DFT results

Q: What does r2SCAN+D3 give for HoRh2 (Fd-3m)?
A: The atomic volume is 17.1 Å^3/atom.
As measured, it has a volume of 17.06 Å³/atom (diffraction).